DFT results

| formula | symmetry | system | functional | volume [A^3/atom] | measured |
|---|---|---|---|---|---|
| Mo | P6/mmm | - | r2SCAN meta-GGA | 16 | Mo (Im-3m): volume 15.58 Å³/atom (diffraction) |
| WNi3In2 | P4/mmm | - | HSE06 hybrid DFT | 14 | - |
| CdBr2 | Fm-3m, cubic | - | r2SCAN meta-GGA | 28 | - |
| zircon-type VYO4 | - | - | OFR2 | 13 | volume 13.28 Å³/atom (diffraction) |
| TaOs2In | Fm-3m | - | OFR2 | 16 | - |
| ordered In0.2Al0.8Sb | I-4m2, tetragonal | - | HSE06 hybrid DFT | 30 | - |
| ordered GaP0.25As0.25Sb0.5 | Pmm2, orthorhombic | - | HISS | 25 | - |
| PtMnH6 | R-3, rhombohedral | - | DFT (PBEsol) | 8 | - |
| ordered BiSI0.75Cl0.25 | Cm, monoclinic | - | PET-OMat-S+D3(BJ) (machine-learned potential) | 31 | - |
| HgCs2Po2 | C2/m, monoclinic | +0.5% uniaxial strain along [001] | DFT (PBEsol) | 51 | - |
| BaO | P63/mmc | started as wurtzite | PET-OMAD-S (machine-learned potential) | 24 | - |
| YMgCa2 | P4mm, tetragonal | - | WC | 33 | - |